Simulation summary

rock-salt lead polonide, (001) face, d_slab = 16.4 Å | LAK | theoretical bandgap energy 0.61 eV
tetragonal ordered Cd0.8Zn0.2Te (space group I-4), (100) face, d_slab = 15.2 Å | N12-SX | theoretical bandgap energy 1.66 eV [measured: Cd0.8Zn0.2Te (alloy, F-43m): optical gap 1.57 eV (300 K, transmission cut-on energy, optical transmission)]
monoclinic Ca3Co4Ga2 (space group C2/m), (010) face, d_slab = 8.2 Å | hybrid DFT (HSE06) | theoretical bandgap energy 0.00 eV
Ni2P2O7 (space group C2/m) | hybrid DFT (HSE06) (remark: not the ground state) | theoretical bandgap energy 4.96 eV
monoclinic V5Ru2 (space group C2/m), (100) face, d_slab = 9.3 Å | rVV10 | theoretical bandgap energy 0.00 eV
orthorhombic Hf5W (space group Cmmm) | r2SCAN-L | theoretical bandgap energy 0.00 eV
tetragonal YTaAl (space group P4/nmm), (100) face, d_slab = 10.1 Å | hybrid DFT (HSE06) | theoretical bandgap energy 0.00 eV
tetragonal Be4B (tetraberyllium boride) (space group P4/nmm) | hybrid DFT (HSE06) | theoretical bandgap energy 0.00 eV
tetragonal LaTa2Fe3 (space group P4/mmm) | HISS | theoretical bandgap energy 0.00 eV
tetragonal SrAu2Ge2 (space group P4/nmm), (110) face, d_slab = 8.9 Å | HSE12s | theoretical bandgap energy 0.00 eV
tetragonal MnReIr8 (space group P4/m) | hybrid DFT (HSE06) | theoretical bandgap energy 0.00 eV
rhombohedral CdSnO3 (cadmium metastannate) (space group R3c), (11-20) face, d_slab = 5.5 Å | r2SCAN+D3(BJ)-ATM | theoretical bandgap energy 1.44 eV [measured: bulk CdSnO3 (Pnma): band gap 3.0 eV (powder)]
Ti8Nb (space group I4/mmm), (001) surface, 6.0 Å film | hybrid DFT (HSE06) | theoretical bandgap energy 0.00 eV
triclinic Pd7Cu4In (space group P-1), (001) face, d_slab = 13.2 Å | optPBE-vdW | theoretical bandgap energy 0.00 eV
rhombohedral OsTlO3 (space group R-3), (11-20) face, d_slab = 5.4 Å | HISS | theoretical bandgap energy 0.52 eV
hexagonal Au2Sb (space group P63/mmc), (0001) face, d_slab = 12.8 Å | TM | theoretical bandgap energy 0.00 eV
hexagonal SrPd2Al (space group P63/mmc) | GAM | theoretical bandgap energy 0.00 eV
trigonal In4N3As (space group P3m1), (11-20) face, d_slab = 5.5 Å | HISS | theoretical bandgap energy 1.12 eV
tetragonal MgAg2SiS4 (space group I-42m), (100) face, d_slab = 13.7 Å | HSEsol | theoretical bandgap energy 2.14 eV
tetragonal ordered MgIn0.8Al0.2 (space group P4/mmm), (110) face, d_slab = 9.0 Å | DFT (PBEsol) | theoretical bandgap energy 0.00 eV
tetragonal CaCo4In6 (space group I-42m), (100) face, d_slab = 9.9 Å | hybrid DFT (HSE06) | theoretical bandgap energy 0.00 eV
Sc4GeS3, thin film exposing the (100) face, ca. 8 Å thick | HSE12 | theoretical bandgap energy 0.00 eV
tetragonal ordered Ba1.5Ca0.5Ag2SeTeF2 (space group I4mm) | HSE12 | theoretical bandgap energy 2.23 eV
hexagonal NbNi3 (space group P63/mmc), (0001) face, d_slab = 8.5 Å | MS-PBEl | theoretical bandgap energy 0.00 eV